Calculated properties

| Compound | Symmetry | Case | Theory | Remark | Result | measured |
|---|---|---|---|---|---|---|
| Pb₃ZnSnTe₅ | R3m | - | r2SCAN | - | lowest optical phonon at the zone centre (negative if imaginary) -39.44 cm⁻¹ | - |
| NaO₂F₂ | C2/m | - | r2SCAN | - | volume 12.5 Å³/atom | - |
| CsBr | P6₃/mmc | fixed CsI cell | HSE06 | - | lowest optical phonon at the zone centre (negative if imaginary) 15.60 cm⁻¹ | - |
| HfTi₅N₆ | P6̄m2 | - | r2SCAN-L | - | theoretical band gap 0.00 eV | - |
| InSe | C2/m | +1.5% biaxial (100) strain at constant perpendicular cell length | HSE06+D3 | - | theoretical smallest direct gap 2.118 eV | unstrained InSe (hexagonal layered): smallest direct gap 1.4 eV |
| Rb4Au2HCl | P2/m | - | HSE06 | - | density 4.127 g/cm³; mean distance to the nearest neighbour 3.307 Å; lattice constant a 8.213 Å; lattice constant b 4.744 Å; lattice constant c 8.429 Å; β of the conventional cell 108.9 ° | - |
| InAl₂GaBAs₅ | Cm | biaxially strained by +1% in the (001) plane | PBEsol | - | lowest optical phonon at the zone centre (negative if imaginary) 50.44 cm⁻¹ | - |
| PN₂F₅ | Immm | - | HSE06+D3(BJ) | - | lowest optical phonon at the zone centre (negative if imaginary) -397.1 cm⁻¹ | - |
| Ti3CuAl2 | P3m1 | - | AM05 | - | volume 15.6 Å³/atom | - |
| ordered Cs₀.₇₅Rb₁.₂₅S | Pm | - | HSE06 | - | mean distance from the S site to its first shell of neighbours 3.469 Å | - |
| ordered Cs₀.₅Rb₀.₅Cd₀.₅Zn₀.₅F₃ | F4̄3m | - | PET-MAD-S 1.6 (machine-learned potential) | - | formation energy -2.79 eV/atom | - |
| AlB2-type ScB₂ | - | - | PBEsol | - | bulk modulus 201 GPa | bulk modulus 196 GPa (powder, high-pressure X-ray diffraction) |
| ordered Ba₀.₅Sr₀.₅Zn₂ | Imm2 | - | HSE06 | - | theoretical band gap 0.00 eV | - |
| Li4BaBi2 | R-3m | - | PBEsol | - | hole mass (harmonic mean over directions) 0.201 m_e; shear modulus (Hill average) 21.50 GPa; Young's modulus (Hill average) 51.36 GPa; elastic constant C11 66.10 GPa; elastic constant C12 11.53 GPa | - |
| Ta₂Li | P2₁/m | fixed Ta₂Cu cell | MACE-MPA-0 (machine-learned potential) | - | lowest optical phonon at the zone centre (negative if imaginary) 50.05 cm⁻¹ | - |
| NbWMoC3 | Cm | - | PET-OMAD-S (machine-learned potential) | - | formation energy -0.27 eV/atom | - |
| AuGaTe₂ | I4̄2d | - | r2SCAN | - | lowest optical phonon at the zone centre (negative if imaginary) 19.66 cm⁻¹ | - |
| Cs2PdH3Cl | Amm2 | - | r2SCAN | - | mean electron effective mass 0.45 m_e | - |
| CsCl-type PdLi | - | - | r2SCAN | without LO-TO splitting | highest zone-center phonon frequency 377 cm-1 | - |
| ordered InP₀.₈As₀.₂ | I4̄m2 | - | LDA | - | transverse speed of sound in a polycrystal 2.546 km/s; elastic Debye temperature 287.7 K | - |
| MgZrPbO₅ | P1̄ | - | PBEsol | - | volume 12.7 Å³/atom | - |
| ZnPtAl₅ | P4/mmm | - | LDA | - | volume 16.3 Å³/atom | - |
| CuAu-ordered In₀.₅Ga₀.₅P | - | - | r2SCAN | - | formation energy -0.42 eV/atom | - |
| Co₂Cd₂Ge | P3̄m1 | - | SevenNet-0 (machine-learned potential) | - | formation energy 0.05 eV/atom | - |
| zinc-blende CdTe | F-43m | +4.5% uniaxial strain along [110], other dimensions held | RS-DDH | - | theoretical band gap 1.23 eV | unstrained CdTe (cubic, F-43m): band gap 1.44 eV (direct) |
| CuHfO₃ | R3c | - | r2SCAN | - | formation energy -2.42 eV/atom | - |
| CsRbLi2Zn2O4 | C222 | - | r2SCAN | - | lowest optical phonon at the zone centre (negative if imaginary) 50.46 cm⁻¹; mean electronic relative permittivity 3.417; long-wavelength refractive index (mean over directions) 1.849 | - |
| ordered Ba₀.₈Sr₀.₂Te | R3̄m | uniaxial strain ε = +2.4% along [0001] | PBEsol | - | energy relative to the unstrained cell 2.345 meV/atom; uniaxial stress, positive in tension 0.792 GPa | - |
| MgSnO₃ | P2₁/m | uniaxial strain ε = -2.4% along [010] | optB88-vdW | - | volume 13.7 Å³/atom | - |
| Li₂BaTiO₄ | I4̄2m | +1.5% strain along [001], no Poisson relaxation | r2SCAN | - | lowest optical phonon at the zone centre (negative if imaginary) 138.4 cm⁻¹; mean electronic relative permittivity 3.466; long-wavelength refractive index (mean over directions) 1.862; birefringence (extraordinary less ordinary index) 0.028 | - |
| CoTeI | Pmmn | - | LDA | doubtful: it includes the strain energy of another functional's geometry | formation energy -0.31 eV/atom | - |
| Cs₄BeAs₂ | R3̄m | - | SG4 | without LO-TO splitting | highest zone-center phonon frequency 769 cm-1 | - |